Formula  Symmetry  System  lab value  Method  Remark  Result
Mo<sub>2</sub>S<sub>2</sub>SeTe  P3m1, trigonal  bismuth on the selenium site, substitution level 1/4  -  PBE+D3(BJ)  doubtful  c lattice constant 12.51 angstrom
K<sub>2</sub>As<sub>2</sub>SnS<sub>6</sub>  P-3, trigonal  chlorine on the sulfur site, doped with 16.7% chlorine  -  DFT (PBEsol)  -  c lattice constant 7.097 angstrom; avg. dopant–NN distance (2 neighbors) 2.824 angstrom; lattice volume change on a per-atom basis 6.227 %
CoSO  P3m1, trigonal  -  -  rev-vdW-DF2  doubtful  c lattice constant 4.507 angstrom
alumina  R3m, rhombohedral  nitrogen on the oxygen site (site 2 of 3), biaxial ε<sub>∥</sub> = -2% on (0001), 16.7% N  -  DFT (PBE)  doubtful  c lattice constant 18.18 angstrom; lattice volume change on a per-atom basis 2.976 %
SnSiO<sub>4</sub>  I-4, tetragonal  fluorine on the oxygen site, doped with 5% fluorine  -  DFT (PBEsol)  -  c lattice constant 7.477 angstrom; average distance from the impurity site to its closest neighbour 1.626 angstrom; lattice volume change on a per-atom basis 2.002 %
ZnMgO<sub>2</sub>  R-3m, rhombohedral  aluminum on the zinc site, substitution level 1/8  -  r2SCAN meta-GGA  doubtful: two programs disagree under PBEsol  c lattice constant 29.42 angstrom
AsF5  I4/m  -  -  PBE+D3(BJ)  -  c lattice constant 3.857 angstrom; ρ 3.289 g cm⁻³; average nearest-neighbor distance 1.753 angstrom; mean As–neighbor distance (6 nearest neighbors) 1.788 angstrom
AlTi<sub>2</sub>Hf<sub>2</sub>N<sub>3</sub>  P6<sub>3</sub>/mmc, hexagonal  zirconium on the hafnium site, doped with 25% zirconium  -  r2SCAN meta-GGA  doubtful  c lattice constant 24.05 angstrom; avg. dopant–NN distance (6 neighbors) 2.282 angstrom
Ga<sub>4</sub>Sr  I4/mmm, tetragonal  -  a = 4.44, c = 10.75 Å (diffraction)  DFT (PBEsol)  doubtful  c lattice constant 10.61 angstrom
Cd3Hg3S2Se4  P3m1  Br substituting for Se (site 2 of 4), 1 in 12  -  r2SCAN meta-GGA  doubtful: two programs disagree under PBEsol  c lattice constant 21.21 angstrom
beryllium chloride  P-3m1, trigonal  -  -  PBE+D3(BJ)  doubtful  c lattice constant 5.744 angstrom; average layer-to-layer distance 5.744 angstrom
Ti<sub>2</sub>CaPbO<sub>6</sub>  Pmm2, orthorhombic  -  -  DFT (PBEsol)  doubtful  c lattice constant 4.423 angstrom